DFT results

GaAl₂ (100) surface [No. 12], film 21.0 angstroms in thickness by GGA-PBEsol → work function 4.13 eV
NbWS₃Se, chlorine atom occupying a selenium lattice site in a sheet, x_Cl = 25% by DFT-LDA (remark: doubtful) → work function 6.01 eV
NbS2Cl2 [C2/m], neutral Cl vacancy, 30-atom cell by HSE06@PBE → computed energy of the lowest unoccupied state relative to the highest occupied state 1.200 eV, M_tot per cell 1 Bohr magnetons, maximum spin magnetic moment on a single atom 0.488 Bohr magnetons
HInO₂ (100) surface [No. 31], film 6.7 angstroms in thickness by r2SCAN meta-GGA → slab thickness d between the centres of the outermost atoms 5.386 Å, closest atom–atom distance 1.017 Å
CoNiTi₂O₆ [No. 146] by r2SCAN meta-GGA → computed widest band gap in the vicinity of the Fermi level 1.411 eV, computed energy of the lowest unoccupied state relative to the highest occupied state 1.411 eV
VWSi₄ (010) surface [No. 65], film 11.7 angstroms in thickness by optB88-vdW → computed energy gap 0.00 eV
tetragonal perovskite PbVO₃ by GGA-PBE → maximum spin magnetic moment on a single atom 1.020 Bohr magnetons
HfZr₂TiSi₃Ge [No. 6] by GGA-PBE → enthalpy of formation -0.81 eV per atom
Zn₈SeS₃Te₄ [No. 119] by GGA-PBEsol → hole effective mass (harmonic mean over directions) 0.220 mₑ, mixing enthalpy with respect to P4̄m2 Zn₂SeTe and P4̄m2 Zn₂STe 1.692 meV atom⁻¹
In₃NPAs (010) surface [No. 8], film 4.0 angstroms in thickness by r2SCAN meta-GGA → EA 3.64 eV
hafnium titanate (001) surface [No. 13], film 10.2 angstroms in thickness by GGA-PBE → computed energy gap 2.83 eV; vs measured: HfTiO4 (orthorhombic, Pbcn): optical gap 3.42 eV (film, as deposited, indirect allowed transition, XPS Hf:Ti 0.48:0.52, optical absorption)
BaMn₂Sb₂ [No. 139], neutral interstitial hydrogen atom, supercell of 25 atoms by DFT-LDA → computed energy of the lowest unoccupied state relative to the highest occupied state 0.102 eV
yttrium oxychloride [No. 129] by DFT-LDA → V/N 15.8 Å3/atom; vs measured: volume 16.75 Å³/atom (diffraction)
Pt₃Se₄Te₂ [No. 156], 2D sheet, layer count 1 by PBE+rVV10L (remark: doubtful) → work function 4.75 eV
InCu₃O₂ (0001) surface [No. 166], film 13.1 angstroms in thickness by PBE+D3(BJ) → IP 4.37 eV
Ga4Se3S, sheet by GGA-PBE (remark: doubtful) → EA 3.97 eV
Cu₁₀Hg₂Sb₄S₁₃ [No. 121], zinc atom occupying a copper lattice site (site 1 of 3), 1/10 substitution by GGA-PBEsol → computed widest band gap in the vicinity of the Fermi level 0.323 eV, computed energy of the lowest unoccupied state relative to the highest occupied state 0.000 eV
Hf₃TiN₂ (010) surface [No. 38], film 11.2 angstroms in thickness by revPBE (remark: doubtful: it includes the strain energy of another functional's geometry) → E_surf 2.35 J/m^2
Ga₃Al₃N₅P [No. 156], neutral nitrogen vacancy defect (site 5 of 5), supercell of 36 atoms by DFT-LDA → DOS near E_F (about ±0.4 eV) 0.161 states/eV per atom
WMoS₃Se [No. 156], tantalum atom occupying a tungsten lattice site, 1/4 substitution by PET-OMat-S (machine-learned potential) (remark: doubtful: it includes the strain energy of another functional's geometry) → ΔE_sub -0.85 eV
Sc2In3AlN6 [Pm] by r2SCAN meta-GGA → cell length a 5.519 Å, b-axis lattice constant 3.208 Å, c 7.849 Å
rock-salt LaTe [Fm-3m] by GGA-PBE → V/N 34.1 Å3/atom; vs measured: volume 33.32 Å³/atom (diffraction)
Pb₄SO₃, 2D sheet by GGA-PBEsol (remark: doubtful: it includes the strain energy of another functional's geometry) → E_mix (reference: PbO and PbS sheets of the same type) 128.2 meV atom⁻¹
Hf₉Si₉C₁₆P₂ [No. 8], dopants close together by r2SCAN meta-GGA (remark: doubtful) → defect–defect interaction energy (negative if attractive) 2.824 eV